formula	symmetry	system	theory	result	expt.
2H-MoTe$_2$	-	under uniaxial strain of -1% in the [0001] direction	DD-r2SCANH	calculated lowest direct bandgap 1.321 eV	unstrained MoTe2 (P63/mmc): smallest direct gap 1.03 eV (room-temperature photoluminescence)
O2 Sr1	Cmcm	under uniaxial strain of +1.5% in the [001] direction	HSEsol	calculated lowest direct bandgap 4.748 eV	-
LiC$_2$HO$_2$	P-1	under uniaxial strain of -1.5% in the [100] direction	HSE06	calculated lowest direct bandgap 4.638 eV	-
GaB2P3	Imm2	-	LDA	calculated lowest direct bandgap 0.768 eV	-
Al1 Ga1 In1 Sb3	Cm	-	B1WC	calculated lowest direct bandgap 0.945 eV	-
Si1 Sn1	P6$_3$mc	-	r2SCANh	calculated lowest direct bandgap 1.126 eV	-
As1 Na3 S4	I-43m	-	M05-2X	calculated lowest direct bandgap 5.537 eV	-
Br2 Cl4 Cs2 Hf1	C2/m	+2% biaxial strain parallel to (100)	M11	calculated lowest direct bandgap 10.25 eV	-
Al4 Ba1 S4 Se4 Sr1	C222	under 6 GPa	DD-RSH-CAM	calculated lowest direct bandgap 4.860 eV	-
cubic antiperovskite Sr$_3$SnO	-	under uniaxial strain of -0.8% in the [001] direction	HSE12	calculated lowest direct bandgap 0.308 eV; strain energy E$_s$ 0.629 meV per atom; σ (uniaxial, tension positive) -1.053 GPa	-
Mg1 Te1	P4$_2$/mnm	-	PBEsol+D3(BJ)	calculated lowest direct bandgap 2.174 eV	Mg1 Te1 (F-43m): band gap 3.5 eV (quoted in the Experimental column of Table 1)
Br6 In1 Na2 Sc1	R3	-	PBEsol	calculated lowest direct bandgap 2.259 eV	-
Se1 Sn1 Te1 Zn1	Pm	-	optB88-vdW	calculated lowest direct bandgap 0.150 eV	-
K2 Se1	Pnma	-	WC	calculated lowest direct bandgap 1.951 eV	-
O4 Pb1 Sr3	Amm2	-	HISS	calculated lowest direct bandgap 3.019 eV	-
Be1 Cd4 S1 Se4	Imm2	-	HSE06	calculated lowest direct bandgap 1.789 eV	-
Ge1 O8 Sn2 Zr1	I-4	-	AM05	calculated lowest direct bandgap 2.268 eV	-
Cd1 Mg1 S1 Se1	Pmm2	+1.6% biaxial strain parallel to (010)	HSE06	calculated lowest direct bandgap 2.655 eV	-
Ba3 O8 Sb2	R-3m	using the Ba$_3$As$_2$O$_8$ cell parameters	HSE06	calculated lowest direct bandgap 4.837 eV	-
Al3 As6 Ga4 P1	R3m	+3% strain along [0001], no Poisson relaxation	DD-r2SCANH	calculated lowest direct bandgap 1.623 eV	-
Se2 Te1 Zn3	Pmm2	-	evGW@r2SCAN	calculated lowest direct bandgap 2.452 eV	-
As2 Hg1 Li2 Mg1	P-4m2	-	LC-ωPBE	calculated lowest direct bandgap 4.964 eV	-
Ca1 Mg1 O2	Pmmn	+1.6% biaxial strain parallel to (001)	r²SCAN	calculated lowest direct bandgap 4.905 eV	-
antifluorite Na$_2$S	-	-	GW (G0W0 from PBE)	calculated lowest direct bandgap 4.306 eV	-
Cs1 Na2 O4 Sb1	I-42m	-	r2SCAN+D3(BJ)	calculated lowest direct bandgap 3.188 eV	-
YGaAl2N4	P-42m	on the lattice of InGaAl2N4	HSE06	calculated lowest direct bandgap 4.175 eV	-
AlS	R-3m	-	rev-vdW-DF2	calculated lowest direct bandgap 2.520 eV	-
Cd1 S3 Zn2	I-4m2	+1.5% biaxial strain parallel to (001)	GW (G0W0 from PBE)	calculated lowest direct bandgap 2.615 eV	-
Al3 B1 N4	P-43m	-0.5% biaxial strain parallel to (110)	HSE06	calculated lowest direct bandgap 4.613 eV	-
I6 La1 Na2 Tl1	R3	-	HSE06	calculated lowest direct bandgap 4.058 eV	-
O2 S1 Si1 Zn1	Pmc2$_1$	under 4 GPa	HISS	calculated lowest direct bandgap 3.978 eV	-
C7 Si6 Ti1	R3m	-	HSE06	calculated lowest direct bandgap 2.268 eV	-